Computed values

We ran PBEsol on a neutral missing silicon atom (v(Si)) in tetragonal SnSi2 (space group I4/mmm, No. 139) (Sn-rich case, periodic cell with 27 atoms) and found that its formation energy is 0.62 eV. When the (001) surface of Ca2VN3 (space group C2/c) (11.5 Å film) is calculated with r2SCAN, the calculated smallest direct gap is 1.905 eV. We ran r2SCAN on a nanosheet of Ga6TeSe2S3 (remark: doubtful) and found that its ionization energy is 6.26 eV. We ran PBEsol on trigonal Li2SnF6 (space group P-31m, No. 162) (remark: doubtful: it includes the strain energy of another functional's geometry) and found that its formation energy is -2.78 eV/atom. When orthorhombic TiNbSi4 (space group Amm2, No. 38) is calculated with PET-MAD-S 1.6 (machine-learned potential), the volume is 14.4 Å³/atom. When a (100) slab of orthorhombic PdS2 (space group Pbca, No. 61) (8.3 Å thick) is calculated with WC, the surface energy is 0.76 J/m2. Experimentally, the (111) surface of Fe (Im-3m) has a work function of 4.81 eV ((111) face). When a (111) slab of bcc Fe (12.2 Å thick) is calculated with PBE, the work function is 3.91 eV. When a (110) slab of cubic SrHg (space group Pm-3m, No. 221) (14.2 Å thick) is calculated with PBEsol, the work function is 2.91 eV. We ran PBE on orthorhombic ZrNbSi2 (space group Pmc21, No. 26) and found that its lattice constant a is 3.768 Å, its lattice constant b is 5.187 Å and its lattice constant c is 6.782 Å. When a (11-20) slab of trigonal InGa2P3 (space group P3m1, No. 156) (7.9 Å thick) is calculated with r2SCAN (remark: doubtful: it includes the strain energy of another functional's geometry), the surface energy is 0.76 J/m2. We ran PBEsol on a neutral missing iridium atom (v(Ir)) (next to 11 Ir and 1 Ru) in monoclinic RuIr6 (space group C2/m, No. 12) (Ru-rich case, periodic cell with 28 atoms) and found that its formation energy is 2.10 eV. When a neutral missing selenium atom (v(Se)) (site 2 of 2) in tetragonal Sr2SeS (space group P4/nmm, No. 129) (cell size N_atoms = 32) is calculated with PBE, the mean outward shift of the defect site's first shell of neighbours is -0.005 Å and the largest shift of a host atom is 0.019 Å. When Y substituting for Zr in HfTiZr2O8 (space group C222) (1 in 6) is calculated with r2SCAN, the lattice constant a is 5.634 Å, the lattice constant b is 10.48 Å, the lattice constant c is 5.587 Å, the mean distance from the doped site to its 6 nearest neighbours is 2.237 Å and the change in volume per atom is 1.723 %. We ran LDA on a (11-20) slab of rhombohedral Pb2STe (space group R-3m, No. 166) (8.7 Å thick) (remark: doubtful: it includes the strain energy of another functional's geometry) and found that its surface energy is 0.48 J/m2. We ran PBE on a (001) slab of tetragonal Ge (space group P43212, No. 96) (10.5 Å slab, dangling bonds saturated with H) (remark: doubtful: it includes the strain energy of another functional's geometry) and found that its surface energy relative to the bulk and H2 molecules is 0.521 J/m². When CdZn2Se3 (space group P3m1) is calculated with PBE, the volume is 25.6 Å³/atom.